DFT results

[PBE+D3(BJ)] W3TaS4Se4 [#156]: lattice constant a = 3.252 Å, lattice constant c = 24.82 Å, density = 8.597 g/cm³, mean distance to the nearest neighbour = 2.476 Å, shortest distance from S to its first shell of neighbours = 2.419 Å, longest distance from S to its first shell of neighbours = 2.441 Å
[PBE+D3(BJ)] NbW3Se6Te2 [#6], -1.6% uniaxial strain along [010]: lattice constant a = 5.849 Å, lattice constant b = 3.318 Å, lattice constant c = 13.01 Å, density = 9.038 g/cm³, mean distance to the nearest neighbour = 2.570 Å, shortest distance from Te to its first shell of neighbours = 2.716 Å
[PBEsol] W2Mo3 [R-3m]: lattice constant a = 2.968 Å, lattice constant c = 31.15 Å, density = 13.75 g/cm³, mean distance to the nearest neighbour = 2.687 Å, shortest distance from W to its first shell of neighbours = 2.696 Å, longest distance from W to its first shell of neighbours = 2.968 Å
[PBE] silicon carbide [#44]: lattice constant a = 3.027 Å, lattice constant b = 3.107 Å, lattice constant c = 22.79 Å, density = 3.107 g/cm³, mean distance to the nearest neighbour = 1.854 Å, shortest distance from Si to another atom = 1.868 Å [measured: SiC (phase not stated): density 3.17 g/cm³ (298 K, synthetic)]
[PBEsol] Zn4SiS6 [#9]: lattice constant a = 11.57 Å, lattice constant b = 6.701 Å, lattice constant c = 11.55 Å, density = 3.791 g/cm³, mean distance to the nearest neighbour = 2.237 Å, β of the conventional cell = 109.5 °
[PBEsol] W2CoB2 [Immm]: lattice constant a = 3.164 Å, lattice constant b = 4.528 Å, lattice constant c = 7.049 Å, density = 14.74 g/cm³, mean distance to the nearest neighbour = 2.093 Å, shortest distance from W to its first shell of neighbours = 2.323 Å [measured: a = 3.177 Å (quoted experimental cell, on the paper's own axes)]
[r2SCAN] SiGe7 [#8], +1% biaxial strain in the (010) plane: lattice constant a = 14.97 Å, lattice constant b = 3.957 Å, lattice constant c = 6.947 Å, density = 4.889 g/cm³, mean distance to the nearest neighbour = 2.440 Å, shortest distance from Ge to its first shell of neighbours = 2.424 Å
[r2SCAN] hafnium tungsten nitride (HfWN2) [#174], +1.5% biaxial strain in the (0001) plane: lattice constant a = 5.309 Å, lattice constant c = 5.787 Å, density = 13.77 g/cm³, mean distance to the nearest neighbour = 2.110 Å, shortest distance from W to its first shell of neighbours = 2.029 Å, longest distance from W to its first shell of neighbours = 2.160 Å
[r2SCAN] Pt8GeSi7 [Pm], -2.25% biaxial strain in the (010) plane: lattice constant a = 5.521 Å, lattice constant b = 3.709 Å, lattice constant c = 11.71 Å, density = 12.67 g/cm³, mean distance to the nearest neighbour = 2.409 Å, shortest distance from Pt to its first shell of neighbours = 2.386 Å
[PBEsol] tantalum molybdenum nitride (TaMoN2) [#44], -1.2% uniaxial strain along [010]: lattice constant a = 2.908 Å, lattice constant b = 11.33 Å, lattice constant c = 4.934 Å, density = 12.46 g/cm³, mean distance to the nearest neighbour = 2.174 Å, shortest distance from Ta to its first shell of neighbours = 2.168 Å
[PBE] silver lead oxide (Ag5Pb2O6) [#162], -3.6% uniaxial strain along [0001]: lattice constant a = 6.146 Å, lattice constant c = 6.268 Å, density = 8.501 g/cm³, mean distance to the nearest neighbour = 2.160 Å, shortest distance from Ag to its first shell of neighbours = 2.098 Å, longest distance from Ag to its first shell of neighbours = 2.314 Å [measured: unstrained Ag5Pb2O6 (P-31m): a = 5.941, c = 6.435 Å (diffraction)]
[PBE] Ni4SiGe3 [#6]: lattice constant a = 5.355 Å, lattice constant b = 3.443 Å, lattice constant c = 5.801 Å, density = 7.466 g/cm³, mean distance to the nearest neighbour = 2.338 Å, β of the conventional cell = 90.00 °
[LDA] manganese hafnium titanium oxide (Mn2HfTiO6) [#146]: lattice constant a = 5.126 Å, lattice constant c = 13.96 Å, density = 6.779 g/cm³, mean distance to the nearest neighbour = 1.970 Å, shortest distance from O to its first shell of neighbours = 1.913 Å, longest distance from O to its first shell of neighbours = 2.217 Å
[PBE+U] MnAs2O4 [P42/mbc]: lattice constant a = 8.758 Å, lattice constant c = 5.865 Å
[PBE] Cs2BaPbCl6 [P4/mmm]: lattice constant a = 5.905 Å, lattice constant c = 11.79 Å, density = 3.325 g/cm³, mean distance to the nearest neighbour = 3.135 Å
[PBEsol] indium gallium aluminum oxide (InGa2AlO6) [#8]: lattice constant a = 12.53 Å, lattice constant b = 3.110 Å, lattice constant c = 5.904 Å, density = 5.586 g/cm³, mean distance to the nearest neighbour = 1.858 Å, β of the conventional cell = 102.9 °
[PBEsol] lanthanum nickel zinc oxide (La2NiZnO6) [#148]: lattice constant a = 5.497 Å, lattice constant c = 13.02 Å, density = 7.281 g/cm³, mean distance to the nearest neighbour = 2.000 Å, shortest distance from Ni to its first shell of neighbours = 1.878 Å, longest distance from Ni to its first shell of neighbours = 1.878 Å
[r2SCAN] Hf2TiGeO8 [#8], +1% biaxial strain in the (001) plane: lattice constant a = 12.66 Å, lattice constant b = 3.886 Å, lattice constant c = 6.684 Å, density = 6.397 g/cm³, mean distance to the nearest neighbour = 1.903 Å, shortest distance from O to its first shell of neighbours = 1.743 Å
[r2SCAN] Al3NPAs [#156]: lattice constant a = 3.696 Å, lattice constant c = 17.78 Å, density = 3.171 g/cm³, mean distance to the nearest neighbour = 2.150 Å
[PBE+U] europium palladium silicide (EuPdSi) [#198]: lattice constant a = 6.513 Å
[r2SCAN] MgZn4O5 [Cm], +0.5% biaxial strain in the (100) plane: lattice constant a = 10.69 Å, lattice constant b = 3.247 Å, lattice constant c = 7.932 Å, density = 5.104 g/cm³, mean distance to the nearest neighbour = 1.971 Å, shortest distance from Mg to its first shell of neighbours = 1.961 Å
[PBEsol] barium zirconium telluride (Ba2ZrTe4) [#139]: lattice constant a = 5.504 Å, lattice constant c = 17.29 Å, density = 5.557 g/cm³, mean distance to the nearest neighbour = 2.966 Å, shortest distance from Zr to its first shell of neighbours = 2.752 Å, longest distance from Zr to its first shell of neighbours = 2.902 Å
[LDA] Li2AuAgSn2 [P-6m2], -1% biaxial strain in the (0001) plane: lattice constant a = 4.586 Å, lattice constant c = 5.962 Å, density = 8.503 g/cm³, mean distance to the nearest neighbour = 2.754 Å, shortest distance from Sn to its first shell of neighbours = 2.648 Å, longest distance from Sn to its first shell of neighbours = 3.042 Å
[PBE] In2SeS, sheet: lattice constant a = 3.988 Å, mean distance to the nearest neighbour = 2.611 Å, height between the outermost atoms = 5.274 Å